Formula	Symmetry	Case	lab value	Theory	Computed band gap [eV]
hcp Cd	-	-2.25% [11-20] uniaxial strain, lateral dimensions fixed	unstrained Cd (P63/mmc): band gap = 0 eV (a metal, no gap)	hybrid DFT (HSE06)	0.0
hexagonal Y2O3	P-3m1, no. 164	-	Y2O3 (cubic, Ia-3): band gap = 5.6 eV	DFT-LDA	4.1